First-principles data

Ca2ZnTe3 [P-3m1]
functional: r2SCAN
volume: 29.4 Å³ per atom

SrMgPd2Ga [I-4m2, tetragonal]
functional: PET-OMAD-S (machine-learned potential)
volume: 20.4 Å³ per atom

WMoIrRu [Pmmm, orthorhombic]
functional: r²SCAN+SOC
volume: 14.7 Å³ per atom

cadmium diarsenide (CdAs2) [Pna2_1, orthorhombic]
functional: PET-OMAD-S (machine-learned potential)
volume: 27.1 Å³ per atom

LiCuSi4P6 [Cm, monoclinic]
functional: PBEsol
volume: 18.1 Å³ per atom

TiV2Sn [Ama2, orthorhombic]
functional: SevenNet-0 (machine-learned potential)
volume: 16.1 Å³ per atom

Sc3Rh3Fe2CoCd3 [Imm2, orthorhombic]
functional: HSE06
remark: doubtful: it relaxed to a cell whose proportions differ from the given one's by over 8%
volume: 16.7 Å³ per atom

TaVN2 [P321, trigonal]
functional: r²SCAN+SOC
volume: 10.4 Å³ per atom

HfZrSnSe6 [R3, rhombohedral]
functional: rVV10
volume: 26.6 Å³ per atom

Zr4NiCu [P4/mmm, tetragonal]
functional: PBEsol
volume: 18.3 Å³ per atom

AlNi [R-3m, rhombohedral]
functional: LDA
volume: 11.8 Å³ per atom
observed: AlNi (Pm-3m): volume 11.96 Å³/atom (diffraction)

BeZnTeSe [Pmc2_1, orthorhombic]
functional: r2SCAN
volume: 22.6 Å³ per atom

Pb4SnS5 [R-3m, rhombohedral]
functional: PBEsol
volume: 25.3 Å³ per atom

scandium aluminate (ScAlO3) [R3c, rhombohedral]
functional: MACE-MPA-0 (machine-learned potential)
volume: 10.0 Å³ per atom
observed: ScAlO3 (Pnma): volume 9.30 Å³/atom (293 K, diffraction)

BaTiAs2 [P6_3/mmc, hexagonal]
functional: WC
volume: 23.8 Å³ per atom

CoNiAs [P4/nmm, tetragonal]
functional: HSE03
volume: 12.0 Å³ per atom

Sr3MgO [Pm-3m, cubic]
functional: LDA
volume: 27.6 Å³ per atom

scheelite-type ScVO4 [I41/a], +1.5% biaxial strain in the (001) plane
functional: MS-B86bl
volume: 11.0 Å³ per atom
observed: unstrained ScVO4 (I41/amd): volume 11.72 Å³/atom (diffraction)

Mg4S2SeTe [Cm, monoclinic]
functional: r2SCAN
volume: 26.1 Å³ per atom

Ti2AlSi [P4/mmm]
functional: N12
volume: 14.6 Å³ per atom

CdZn4S3Te2 [R3m], at 2 GPa
functional: r2SCAN
volume: 23.5 Å³ per atom

InGeTe2 [R-3m]
functional: PBEsol
volume: 27.4 Å³ per atom

InScGe2O7 [C2]
functional: PBEsol
volume: 12.7 Å³ per atom

VRh [Cmmm]
functional: r2SCAN
volume: 13.4 Å³ per atom
observed: VRh (P4/mmm): volume 13.58 Å³/atom (diffraction)

BeS [P4/nmm]
functional: LDA
volume: 15.0 Å³ per atom

Mg4RhPd2Au [R-3m, rhombohedral], [0001] axis strained uniaxially by +1%
functional: HISS+SOC
volume: 15.9 Å³ per atom

MgPt2In [P4/mmm, tetragonal]
functional: r2SCAN
volume: 16.5 Å³ per atom

GaAl3AsSb3 [Amm2, orthorhombic], at a pressure of 4 GPa
functional: PBEsol
volume: 25.8 Å³ per atom

RaSrSTe [R3m], +3% uniaxial strain along [0001]
functional: r²SCAN+rVV10
volume: 36.6 Å³ per atom

SnS2 [I4/mcm]
functional: PBEsol
volume: 21.7 Å³ per atom

c-boron nitride, (111)-plane biaxial strain: -1%
functional: LDA
volume: 5.6 Å³ per atom
observed: unstrained BN (F-43m): volume 5.91 Å³/atom (diffraction)

ScInO3 [Pna21]
functional: r²SCAN+D3(BJ)-ATM
volume: 11.7 Å³ per atom